{"formula": "Bi2HgTe3", "sg": "P-3m1", "xc": "r²SCAN+rVV10", "volume [Å³/atom]": 34}
{"formula": "Br2Cl2Cs2Hg", "sg": "I4/mmm", "xc": "r²SCAN+rVV10", "volume [Å³/atom]": 36}
{"formula": "GaSc6Zn", "sg": "P4/mmm", "xc": "r2SCAN meta-GGA", "volume [Å³/atom]": 22}
{"formula": "PbBi2O6", "sg": "P-31m", "xc": "DFT-LDA", "volume [Å³/atom]": 15}
{"formula": "Ca4CoO5", "sg": "C2/m", "xc": "r²SCAN+U", "volume [Å³/atom]": 13}
{"formula": "SnBr2 (stannous bromide)", "sg": "P63/m", "xc": "r²SCAN+rVV10", "volume [Å³/atom]": 32}
{"formula": "H4P4Ru", "sg": "C2/c", "xc": "r2SCAN meta-GGA", "volume [Å³/atom]": 12}
{"formula": "Fe4O9Rb5", "sg": "C2", "xc": "r²SCAN+U", "volume [Å³/atom]": 18}
{"formula": "anti-PbCl2-type caesium sulphide", "measured": "volume 39.93 Å³/atom (diffraction)", "xc": "DFT (PBE)", "volume [Å³/atom]": 42}
{"formula": "Fe3(H2PO4)(PO4)(OH)5·H2O", "sg": "Cm", "xc": "r²SCAN+rVV10", "volume [Å³/atom]": 9}
{"formula": "Co2CsF7", "sg": "Pmc21", "xc": "r²SCAN+U", "volume [Å³/atom]": 15}
{"formula": "SiYZn", "sg": "I-4m2", "case": "spin polarisation off", "xc": "r2SCAN meta-GGA", "volume [Å³/atom]": 20}
{"formula": "CrF6Lu", "sg": "Fm-3m", "xc": "r²SCAN+U", "volume [Å³/atom]": 16}
{"formula": "BeSn(BO3)2", "sg": "R-3", "xc": "r2SCAN meta-GGA", "volume [Å³/atom]": 8}
{"formula": "Ag3NbS4", "sg": "P-43m", "xc": "r²SCAN+rVV10", "volume [Å³/atom]": 27}
{"formula": "BaTi2N2Se2", "sg": "Immm", "xc": "HSE06 hybrid DFT", "volume [Å³/atom]": 18}
{"formula": "TlLuO2", "sg": "P-3m1", "xc": "HSE06+D3", "volume [Å³/atom]": 16}
{"formula": "NiI (nickel monoiodide)", "sg": "F-43m", "xc": "r²SCAN+rVV10", "volume [Å³/atom]": 24}
{"formula": "BFeO4Pb", "sg": "Pnma", "measured": "volume 12.39 Å³/atom (293 K, diffraction)", "xc": "r2SCAN meta-GGA", "volume [Å³/atom]": 13}
{"formula": "Fe4Na6O9", "sg": "P-1", "xc": "r2SCAN meta-GGA", "volume [Å³/atom]": 13}
{"formula": "Fe3Na7O10", "sg": "C2/m", "xc": "r²SCAN+U", "volume [Å³/atom]": 11}
{"formula": "LiTaF6", "sg": "R-3", "xc": "r²SCAN+rVV10", "volume [Å³/atom]": 12}
{"formula": "F4TiTl", "sg": "C2/c", "xc": "r²SCAN+rVV10", "volume [Å³/atom]": 15}
{"formula": "Cl6KRu", "sg": "F-43m", "xc": "r²SCAN+rVV10", "volume [Å³/atom]": 28}